Calculated properties

Q: What does r2SCAN give for Pt₂SnSb₃ (Pm, monoclinic)?
A: The magnetization M is 0.0 Bohr magnetons per atom.

Task: estimate the r2SCAN result for the GePN₃ (10-1) surface (P2₁, monoclinic).
Answer: surface formation energy 1.4 J/m²

Task: estimate the r2SCAN+U result for La₃FeO₆ (Cmc2₁, orthorhombic).
Answer: largest atomic magnetic moment 3.74 μ_B, spontaneous magnetization 0.37 T and magnetic energy difference ΔE = E_other − E_FM (lowest-energy other order) 1 meV per magnetic atom

Task: estimate the r2SCAN result for ZrTa₂N (P4/nmm, tetragonal).
Answer: magnetization M 0.0 Bohr magnetons per atom

Task: estimate the r2SCAN+rVV10 result for the AgCdGaTe₃ (110) surface (I-42d, tetragonal).
Answer: surface formation energy 0.4 J/m²

Q: What does r2SCAN give for DyFe2Al10 (Cmcm)?
A: The crystallographic density D_x is 4.55 g/cm^3, the formation energy ΔE_cp relative to the most competing phases is -16 meV/atom and the total DOS at the Fermi energy is 0.28 per eV per atom.

Q: What does r2SCAN give for Ti₄VGe₃ (I4/mcm, tetragonal)?
A: The crystallographic density D_x is 6.20 g/cm^3, the formation energy ΔE_cp relative to the most competing phases is 20 meV/atom, the cohesive energy (E_coh) is 5.08 eV per atom and the total DOS at the Fermi energy is 0.54 per eV per atom.

Q: What does HSE06 give for scheelite CaWO₄?
A: The computed minimum direct band gap is 5.71 eV and the computed E_g (with SOC) is 5.67 eV.

Q: What does r2SCAN give for the MnAl₆ (100) surface (Cmcm, orthorhombic)?
A: The E_vac − E_F is 3.9 eV.

Q: What does the RPA on the volume (on r2SCAN's orbitals) give for LiMnO4·3H2O (P63mc)?
A: The volume in the random-phase approximation is 9.14 Å3/atom.

Task: estimate the r2SCAN+U result for Cs₂KMnF₆ (I4/mmm, tetragonal) (remark: the magnetic order is undecided).
Answer: largest atomic magnetic moment 3.31 μ_B, spontaneous magnetization 0.25 T and magnetic energy difference ΔE = E_other − E_FM (lowest-energy other order) 0.0 meV per magnetic atom

Task: estimate the the RPA on a reaction (on r2SCAN's orbitals) result for AgAlS2 (P3m1).
Answer: RPA-calculated energy change on liberating solid sulfur 0.54 eV per S atom

Task: estimate the r2SCAN result for the (0001) surface of Li2BaTe2 (P-3m1).
Answer: surface formation energy 0.3 J/m²

Task: estimate the r2SCAN result for the Mn₂ZnN (021) surface (Cmcm, orthorhombic).
Answer: surface formation energy 1.4 J/m²

Experiment gives AlPO4 (P3121) a formation enthalpy of -2.995 eV/atom (298.15 K, HF solution calorimetry of Juza et al.).
Q: What does the RPA on formation and cohesion (on r2SCAN's orbitals) give for berlinite (AlPO₄) (P3₁21, trigonal)?
A: The RPA atomization energy per atom is 5.60 eV per atom and the E_f (RPA) is -2.87 eV per atom.

Q: What does r2SCAN give for Y₆SbP₄ (Cmcm, orthorhombic)?
A: The formation energy per atom is -1.7 eV per atom.